compound & space group & system & method & V/N [A^3/atom] & experiment \\
\hline
RbPbSbBr$_6$ & #149 & - & DFT-PBEsol & 40 & - \\
BaAg$_2$Sn$_2$ & #69 & - & HSE12s & 27 & BaAg2Sn2 (I4/mmm): volume 26.26 Å³/atom (diffraction) \\
NaCd2InSeS3 & Cm & - & PET-MAD-S 1.6 (machine-learned potential) & 27 & - \\
MgCdTeS & #6 & - & TM & 28 & - \\
CaCu$_4$As$_2$ & #166 & - & r²SCAN+SOC & 16 & - \\
Mg5S4Te & I-4 & - & SevenNet-l3i5 (machine-learned potential) & 25 & - \\
CaPdAl6 & P4/mmm & - & MACE-MPA-0 (machine-learned potential) & 19 & - \\
LaRh$_2$Si$_2$P & #139 & - & r²SCAN+SOC & 19 & - \\
Mg3ZnO4 & Cmmm & -2% biaxial strain in the (001) plane & DFT (LDA) & 9 & - \\
Ti3P4 & Pnma & - & PET-OMat-S (machine-learned potential) & 16 & - \\
AgCuZn$_2$ & #59 & - & AM05 & 13 & - \\
Ag2In2Te3Se & C2 & - & OFR2 & 32 & - \\
Ti$_6$Al$_2$C & #225 & - & MACE-MPA-0 (machine-learned potential) & 15 & - \\
ordered SnSe$_{1.5}$Te$_{0.5}$ & #187 & - & DFT (LDA) & 25 & - \\
SiSn & P-6m2 & -0.8% biaxial strain in the (0001) plane & B3PW91 & 27 & - \\
AuCu & #12 & - & DFT-PBEsol & 14 & AuCu (P4/mmm): volume 14.39 Å³/atom (diffraction) \\
Sn$_2$Ge$_3$S$_2$Se$_3$ & #160 & at 1 GPa & PET-MAD-S 1.6 (machine-learned potential) & 24 & - \\
SnS2 & Fd-3m & -2.4% uniaxial strain along [001] & DFT-HSE06 & 23 & - \\
Mg$_2$NbN$_3$ & #63 & - & DFT-PBEsol & 12 & - \\
InGaNAs & #160 & - & r²SCAN+D4 & 19 & - \\
wurtz-stannite AgCd2GaSe4 & Pmn21 & - & MACE-MPA-0 (machine-learned potential) & 28 & - \\
Mo$_4$CuAl$_3$ & #156 & - & DFT-PBEsol & 15 & - \\
NaInH$_4$ & #63 & - & DFT-PBEsol & 15 & - \\
Sc$_2$InAl$_2$N$_5$ & #12 & +2% biaxial strain in the (001) plane & DFT-r2SCAN & 11 & - \\
MgZrBi & P4/nmm & - & DFT-r2SCAN & 24 & - \\
Ba2ScHfO6 & Fm-3m & - & DFT-r2SCAN & 15 & - \\
InSn & #123 & - & DFT-HSE06 & 27 & - \\
MnFeNiGa & F-43m & at 2.5 GPa & SCAN & 11 & - \\
In3AlP2As2 & C2 & - & DFT (LDA) & 25 & - \\
Pd$_2$PtCu & #123 & - & DFT-PBEsol & 14 & - \\
Ga$_2$Se$_2$Te & #109 & - & DFT-r2SCAN & 29 & volume 28.26 Å³/atom (diffraction) \\
Cu$_3$PdNi$_4$ & #166 & - & EAM (force field) & 12 & - \\